[GGA-PBE] Ba3Mn4Bi8 (P-1): max. atomic spin moment ms = 3.670 Bohr magnetons
[GGA-PBEsol] Na₅NiSC₂ (P4/mmm), lattice fixed to that of Na₅NiSO₂: max. atomic spin moment ms = 0.246 Bohr magnetons
[r²SCAN] Tl₂CuVO₄ (P2₁): max. atomic spin moment ms = 0.000 Bohr magnetons
[r²SCAN] Ni3Bi2PtO8 (P-1): max. atomic spin moment ms = 1.580 Bohr magnetons
[GGA-PBE] FeCoSi4 (Cmce): max. atomic spin moment ms = 0.000 Bohr magnetons
[r²SCAN] thortveitite-type Mn2P2O7 (C2/m): max. atomic spin moment ms = 4.243 Bohr magnetons
[PBE+U] pyrochlore Y₂Mn₂O₇, FM: max. atomic spin moment ms = 2.784 Bohr magnetons
[GGA-PBE] CuCr₄VS₈ (F4̄3m), +3% (001) biaxial strain (remark: not the ground state): max. atomic spin moment ms = 2.868 Bohr magnetons, energy relative to the unstrained structure = 11.99 meV/atom, avg. in-plane stress (+ = tension) = 3.620 GPa
[r²SCAN] Ni₃TeO₆ (R3) (remark: not the ground state): max. atomic spin moment ms = 1.653 Bohr magnetons; vs experiment: ordered moment = 2.03 μB (for Ni, neutron powder diffraction)
[GGA-PBEsol] NaFeO2 (C2/m), +1% biaxial strain in the (001) plane: max. atomic spin moment ms = 3.644 Bohr magnetons, energy relative to the unstrained structure = 1.745 meV/atom, avg. in-plane stress (+ = tension) = 2.819 GPa; vs experiment: unstrained NaFeO2 (β, Pna21): ordered moment = 4.2 μB (for Fe, 290 K)
[GGA-PBE] monoclinic double perovskite Sr₂NiTeO₆: max. atomic spin moment ms = 1.568 Bohr magnetons
[GGA-PBE] LaYCo₂Ge₄ (Immm): max. atomic spin moment ms = 0.000 Bohr magnetons